In experiments on Co2MnSi (Fm-3m), the volume is 11.09 Å³/atom (diffraction). At the GGA-PBE level, Heusler Co2MnSi (Fm-3m, cubic) shows a cell volume per atom of 11.2 Å3/atom.

As measured, SrIn2O4 (Pnma) has a band gap of 3.6 eV (tunnel structure). According to r2SCAN0, SrIn2O4 (Pnma, orthorhombic) has a calculated minimum direct energy gap of 4.83 eV.

At the BLYP level, W5B21 (P63/m, hexagonal) shows a cell volume per atom of 8.8 Å3/atom.

At the revPBE+D3 level, WCl4 (C2/m, monoclinic) shows a W spin moment of 0.00 Bohr magnetons.

According to GGA-PBE, spinel Sn3N4 has a cell volume per atom of 13.6 Å3/atom.

At the vdW-DF-cx level, dioptase (CuSiO3·H2O) shows a C33 of 159 GPa, a C44 of 38.7 GPa and a C66 of 39.3 GPa.

According to PBE+U, mullite-type Bi2Fe4O9 has a formation energy from the elements of -1.62 eV atom⁻¹.

When NiO (R-3m) is measured, the band gap is 4.0 eV (powder, O K-edge x-ray emission and absorption). According to vdW-DF2, NiO (Fm-3m, cubic) has a calculated minimum direct energy gap of 1.29 eV.

In experiments on CuAlSe2 (I-42d), a = 5.606, c = 10.901 Å (chalcopyrite). At the LDA level, chalcopyrite CuAlSe2 (I-42d) shows a lattice parameter a of 5.497 Å and a c-axis lattice parameter of 10.937 Å.

In experiments on BaMn2As2 (I4/mmm), a = 4.154, c = 13.415 Å (tetragonal ThCr2Si2-type, 10 K, neutron powder diffraction). According to rev-vdW-DF2, BaMn2As2 (I4/mmm, tetragonal) has a lattice parameter a of 4.057 Å and a c-axis lattice parameter of 13.199 Å.

When Ge (Fd-3m) is measured, the C44 is 67.1 GPa (single crystal, 298 K). According to vdW-DF3-opt2, diamond-cubic Ge has a C33 of 107 GPa, a C44 of 57.2 GPa and a C66 of 57.2 GPa.

In experiments on BeAl2O4 (Pnma), the shear modulus is 160 GPa (single crystal, aggregate average of measured single-crystal elastic constants), the Young's modulus is 446 GPa and the Poisson's ratio is 0.3. According to r2SCANh, BeAl2O4 (Pnma, orthorhombic) has a shear modulus of a randomly oriented polycrystal of 168 GPa, a Young's modulus of a randomly oriented polycrystal of 409 GPa, an effective isotropic Poisson ratio of 0.219, a C11 of 457 GPa, a C12 of 129 GPa and a C13 of 113 GPa.